Calculated properties

BaSn5 (P6/mmm) | PBE0 | cell parameter a: 5.335 Å | unit-cell parameter c: 7.228 Å [measured: a = 5.37, c = 7.097 Å (hexagonal, single crystal, 300 K, single-crystal X-ray diffraction)]
CaSiN2 (calcium silicon nitride) (Pbca, no. 61) | hybrid DFT (HSE06) | cell parameter a: 5.112 Å | cell parameter along the b axis: 10.180 Å | unit-cell parameter c: 14.782 Å [measured: a = 5.123, b = 10.207, c = 14.823 Å (150 K, X-ray diffraction, on the paper's own axes)]
α-yttrium trialuminide | DFT-PBEsol | cell parameter a: 6.244 Å | unit-cell parameter c: 4.548 Å [measured: a = 6.276, c = 4.582 Å (Ni3Sn type, single crystal, X-ray diffraction)]
alpha-divanadium carbide | vdW-DF2 | cell parameter a: 4.592 Å | cell parameter along the b axis: 5.864 Å | unit-cell parameter c: 5.112 Å [measured: a = 4.57, b = 5.742, c = 5.026 Å (diffraction, on the paper's own axes)]
delta-yttrium sulfide (P2_1/m, no. 11) | revPBE | cell parameter a: 10.275 Å | cell parameter along the b axis: 4.071 Å | unit-cell parameter c: 17.810 Å | unit-cell angle β: 98.60 °
marcasite-type chromium diantimonide | revPBE | cell parameter a: 6.092 Å | cell parameter along the b axis: 6.966 Å | unit-cell parameter c: 3.339 Å [measured: a = 6.025, b = 6.871, c = 3.271 Å (powder, X-ray diffraction, on the paper's own axes)]
K2CuIn3Se6 (C2/c, no. 15) | optB88-vdW | cell parameter a: 11.585 Å | cell parameter along the b axis: 11.590 Å | unit-cell parameter c: 21.454 Å | unit-cell angle β: 97.99 °
Li2In2SiS6 (Cc) | BEEF-vdW | cell parameter a: 12.305 Å | cell parameter along the b axis: 7.127 Å | unit-cell parameter c: 12.288 Å | unit-cell angle β: 110.09 ° [measured: a = 12.074, b = 7.022, c = 12.08 Å (single crystal, 296 K, single-crystal diffraction, on the paper's own axes)]
barium gadolinium niobate double perovskite (I4/m, no. 87) | hybrid DFT (HSE06) | cell parameter a: 5.979 Å | unit-cell parameter c: 8.542 Å [measured: a = 5.996, c = 8.515 Å (powder, 295 K, combined synchrotron X-ray and neutron Rietveld refinement)]
YAg2 (I4/mmm, no. 139) | revPBE+D3 | cell parameter a: 3.656 Å | unit-cell parameter c: 9.142 Å [measured: a = 3.701, c = 9.201 Å (MoSi2 type)]
Ba4Ru3O10 (Cmce, no. 64) | B3LYP | cell parameter a: 5.857 Å | cell parameter along the b axis: 13.353 Å | unit-cell parameter c: 13.282 Å [measured: a = 5.774 Å (single crystal, 300 K, single-crystal X-ray diffraction, on the paper's own axes)]
type-II clathrate Na3Si17 | MS2 | cell parameter a: 14.670 Å [measured: a = 14.717 Å (single crystal, X-ray diffraction from)]
Na5Al3F14 (P4/mnc, no. 128) | BEEF-vdW | cell parameter a: 7.161 Å | unit-cell parameter c: 10.622 Å [measured: a = 7.019, c = 10.41 Å (chiolite)]
diamond cubic Si (Fd-3m) | vdW-DF2 | cell parameter a: 5.537 Å [measured: a = 5.43 Å (diamond, 300 K)]
monoclinic TaNi3 | vdW-DF2 | cell parameter a: 4.650 Å | cell parameter along the b axis: 5.241 Å | unit-cell parameter c: 8.853 Å | unit-cell angle β: 100.70 ° [measured: a = 4.532, b = 5.125, c = 8.632 Å (quoted cell, on the paper's own axes)]
EuCdGeS4 (Ama2, no. 40) | BEEF-vdW | cell parameter a: 10.410 Å | cell parameter along the b axis: 10.349 Å | unit-cell parameter c: 6.555 Å
chalcopyrite copper iron sulfide | PBE0 | cell parameter a: 5.325 Å | unit-cell parameter c: 10.508 Å [measured: a = 5.29, c = 10.422 Å (chalcopyrite, tetragonal, 300 K, powder neutron diffraction)]
CoP3 (Im-3) | BLYP | cell parameter a: 7.882 Å [measured: a = 7.707 Å]
Cr2GaC (chromium gallium carbide) (P6_3/mmc, no. 194) | HSE06+D3 | cell parameter a: 2.935 Å | unit-cell parameter c: 12.536 Å [measured: a = 2.88, c = 12.61 Å]
pyrophanite (manganese titanate) (R-3, no. 148) | HSE06+D3 (remark: D3 may have made this false) | cell parameter a: 5.092 Å | unit-cell parameter c: 14.149 Å [measured: a = 5.155, c = 14.18 Å (pyrophanite, ilmenite type, 298 K, X-ray diffraction)]
K3Ta2AsSe11 (Cc) | DFT-PBEsol | cell parameter a: 14.790 Å | cell parameter along the b axis: 13.003 Å | unit-cell parameter c: 9.774 Å | unit-cell angle β: 99.12 °
monoclinic indium niobate | AM05 | cell parameter a: 4.852 Å | cell parameter along the b axis: 5.808 Å | unit-cell parameter c: 5.147 Å | unit-cell angle β: 91.00 ° [measured: a = 4.836, b = 5.771, c = 5.144 Å (powder X-ray diffraction, on the paper's own axes)]
hexagonal close-packed osmium | revTPSS | cell parameter a: 2.727 Å | unit-cell parameter c: 4.310 Å [measured: a = 2.734, c = 4.32 Å (powder X-ray diffraction)]
K2Ca(CO3)2 (R-3m) | rVV10 | cell parameter a: 5.406 Å | unit-cell parameter c: 17.902 Å [measured: a = 5.38, c = 18.12 Å (X-ray diffraction)]